DFT results

crystal	space group	system	theory	remark	result	observed
KCu$_4$AsS$_4$	P2$_1$	-	r2SCAN+D4	-	volume 19.0 Å³ per atom	volume = 19.65 Å³/atom (293 K, diffraction)
monazite-(Nd) (NdPO$_4$)	-	-	r2SCANh	of the electrons alone, at long wavelengths	refractive index 1.79; birefringence 0.0663	refractive index = 1.795 (monazite, at 589 nm, middle principal value, natural mineral)
perovskite KNiF$_3$	-	-	PBEsol, at 300 K with vibrations, on the crystal relaxed again in that	-	volume 12.8 Å³ per atom	-
Mg2GeSe4	Pnma	-	HSE06	-	formation energy -0.97 eV per atom	-
orthorhombic PdSe$_2$	-	-	revPBE+D3	the same as without the splitting, since it is a metal in revPBE+D3	highest phonon at Γ with LO-TO splitting 213 cm⁻¹	-
jamesonite Pb$_4$FeSb$_6$S$_{14}$	-	-	PBEsol	-	electronic permittivity 20.4	-
Cs$_2$HgCl$_4$	Pnma	-	HSE06	-	theoretical band gap 4.43 eV	-
Ca5(PO4)3F	P63/m	-	rev-vdW-DF2	-	lattice constant a 9.381 Å; lattice constant c 6.867 Å	a = 9.394, c = 6.897 Å (diffraction)
NaCl-type SrSe	-	-	BEEF-vdW	-	TO phonon at Γ 124 cm⁻¹	zone-centre TO phonon = 141 cm⁻¹
NaCrSi2O6	C2/c	-	MS2	-	isotropic shear modulus 78.1 GPa; isotropic Young's modulus 195 GPa; isotropic Poisson's ratio 0.251; elastic constant C11 227 GPa; elastic constant C12 93.1 GPa; elastic constant C13 60.0 GPa	-
jeppeite (K$_2$Ti$_6$O$_{13}$)	C2/m	-	HSEsol	-	lattice constant a 15.489 Å; lattice constant b 3.753 Å; lattice constant c 9.035 Å; cell angle β 99.81 degrees	-
LuCo3	R-3m	-	RPBE	-	lattice constant a 4.991 Å; lattice constant c 24.252 Å	a = 4.955, c = 24.101 Å (PuNi3 type, X-ray diffraction)
B32 LiIn	-	-	vdW-DF-cx	-	volume 19.8 Å³ per atom	volume = 19.53 Å³/atom (diffraction)
CrOCl	Pmmn	-	optB86b-vdW	-	lattice constant a 3.162 Å; lattice constant b 3.858 Å; lattice constant c 7.736 Å	a = 3.179 Å (on the paper's own axes)
cubic Laves phase HfCo$_2$	-	-	OFR2	-	volume 13.2 Å³ per atom	volume = 13.68 Å³/atom (diffraction)
rocksalt PbTe	-	-	rev-vdW-DF2	-	isotropic shear modulus 25.5 GPa; isotropic Young's modulus 63.5 GPa; isotropic Poisson's ratio 0.244; elastic constant C11 117 GPa; elastic constant C12 3.4 GPa; elastic constant C13 3.4 GPa	shear modulus = 21.1 GPa (rock salt, ultrasonic sound velocity), Young's modulus = 56.9 GPa, Poisson's ratio = 0.28 (300 K, from measured sound speeds, ultrasonic pulse-echo), C11 = 107.2 GPa (302 K, ultrasonic pulse-echo), C12 = 7.64 GPa (single crystal, 303.2 K)
cubic Li$_2$S	-	on the r2SCAN structure	RPA	-	formation energy -1.55 eV per atom	formation enthalpy = -441.4 kJ/mol, or -1.525 eV/atom (298.15 K)
Li$_2$GeO$_3$	Cmc2$_1$	-	PBE0	without LO-TO splitting	highest zone-center phonon frequency 821 cm⁻¹	-
wurtz-stannite Li$_2$CdGeS$_4$	-	-	r2SCAN+D3	-	formation energy -1.01 eV per atom	-
Li$_2$Mo$_2$O$_5$(SeO$_3$)$_2$	Pmn2$_1$	-	revPBE+D3	-	theoretical least direct gap 2.41 eV	-
CsBa$_2$SnS$_4$Cl	P2$_1$/c	on the r2SCAN+rVV10 structure	G₀W₀@r2SCAN	-	theoretical band gap 4.51 eV	CsBa2SnS4Cl (α, monoclinic): band gap = 2.6 eV
Bi2ZnB2O7	Pba2	-	r2SCAN0	-	elastic constant C33 189 GPa; elastic constant C44 63.2 GPa; elastic constant C66 52.3 GPa	-
orthorhombic perovskite SrHfO$_3$	Pnma	-	r2SCAN+rVV10, corrected for spin-orbit coupling	-	theoretical least direct gap 4.67 eV	SrHfO3 (Pnma): band gap = 6.1 eV (film, spectroscopic ellipsometry)
Tl$_2$TeBr$_6$	P4/mnc	-	r2SCAN+rVV10	-	volume 32.4 Å³ per atom	volume = 33.10 Å³/atom (diffraction)
claudetite (As$_2$O$_3$)	-	-	HSEsol	-	theoretical least direct gap 5.33 eV	band gap = 4.0 eV (monoclinic)
zinc-blende HgSe	F-43m	-	HSE06	-	Debye temperature 156 K	Debye temperature = 151 K (zincblende, from elastic constants, low-temperature limit)
KLuW$_2$O$_8$	C2/c	-	vdW-DF2	-	volume 13.9 Å³ per atom	volume = 12.85 Å³/atom (293 K, diffraction)
RbFeMo$_2$O$_8$	P-3m1	-	RPBE	-	highest phonon at Γ with LO-TO splitting 918 cm⁻¹	-
zincblende BP	F-43m	-	r2SCAN+D3	-	TO phonon at Γ 829 cm⁻¹	zone-centre TO phonon = 24.6 THz
scheelite-type NaIO$_4$	I4$_1$/a	-	r2SCANh	of the electrons alone, at long wavelengths	refractive index 1.69; birefringence 0.0417	refractive index = 1.743 (powder, at 589 nm, along c, grain immersion in white light)
cubic BaZrO$_3$	-	-	SCAN	-	elastic constant C33 315 GPa; elastic constant C44 92.3 GPa; elastic constant C66 92.3 GPa	-
perovskite KCoF$_3$	Pm-3m	-	HSE06	-	formation energy -2.71 eV per atom	-